First-principles data

rSCAN run on ordered Mg0.5Cd0.5Ag (Fm-3m, no. 225) finished: atomic volume = 18.3 Å3/atom; vs measured: volume 18.29 Å³/atom (diffraction)
vdW-DF-C09 run on titanium nitride finished: atomic volume = 9.4 Å3/atom; vs measured: volume 9.49 Å³/atom (diffraction)
vdW-DF-C09 run on In2AlP2As (I-4m2, no. 119) finished: atomic volume = 24.9 Å3/atom
r2SCAN meta-GGA run on ordered Zr0.5Ti0.5WN2 (I-4m2, no. 119) finished: atomic volume = 10.4 Å3/atom
PET-MAD-S 1.6 (machine-learned potential) run on ordered Mg0.5Hg0.5S (P-4m2, no. 115) finished: atomic volume = 24.3 Å3/atom
PET-MAD-S 1.6 (machine-learned potential) run on rock-salt InN (Fm-3m) finished: atomic volume = 12.6 Å3/atom; vs measured: InN (P63mc): volume 15.39 Å³/atom (diffraction)
PBE+D3(BJ) run on cubic antiperovskite K3IO finished: atomic volume = 29.4 Å3/atom; vs measured: volume 29.49 Å³/atom (diffraction)
PET-OMAD-S (machine-learned potential) run on RbInTe2 (I4/mcm, no. 140) finished: atomic volume = 35.2 Å3/atom